First-principles data

InCu2Y (space group Fm-3m, no. 225) (fixed HfCu2In cell) was studied in HSE06 hybrid DFT, where its density of states within about 0.2 eV of the Fermi energy equals 0.239 states/eV per atom and its average Fermi velocity equals 8.474 10⁵ m/s.
Within MACE-MPA-0 (machine-learned potential), NbPd2Al (space group P4/mmm) is found to have a Voigt–Reuss–Hill shear modulus of 72.97 GPa, an isotropic Young's modulus in the Voigt–Reuss–Hill (VRH) scheme of 191.4 GPa, a C11 of 241.3 GPa, a C12 of 129.8 GPa, a C13 of 133.6 GPa and a C33 of 244.4 GPa.
Bi2Si2O7 (space group C2/m, no. 12) (at 12 GPa) was studied in HSE06 hybrid DFT, where its computed minimum direct band gap equals 4.122 eV.
Within PET-OMAD-S (machine-learned potential), AgNa3Br3I (space group Pm-3m, no. 221) is found to have a polycrystalline Poisson's ratio ν (Hill average) of 0.296, a longitudinal sound speed in the polycrystalline material of 3.060 km/s, a polycrystalline transverse sound velocity of 1.647 km/s and a ΘD (elastic) of 183.5 K.
rock-salt GaTe (space group Fm-3m) (-3% uniaxial strain along [111]) was studied in revTPSS, where its density of states within about 0.2 eV of the Fermi energy equals 0.397 states/eV per atom, its average Fermi velocity equals 11.34 10⁵ m/s, its strain energy equals 2.472 meV atom⁻¹ and its uniaxial stress (tension positive) equals -1.290 GPa.
Ga2Ag2Y (space group I4/mmm, no. 139) was studied in HSE06 hybrid DFT (remark: without LO-TO splitting), where its highest Γ-point phonon frequency equals 248 1/cm.
Within r2SCAN+D3(BJ)-ATM, VRhZn (space group P4/nmm) (-2% biaxial strain in the (001) plane) is found to have a cell volume per atom of 13.1 Å³/atom.
scandium mononitride (ScN) (space group P-6m2, no. 187) was studied in HSE06 hybrid DFT, where its cell volume per atom equals 11.6 Å³/atom. In the lab, ScN (Fm-3m) shows a volume of 11.39 Å³/atom (diffraction).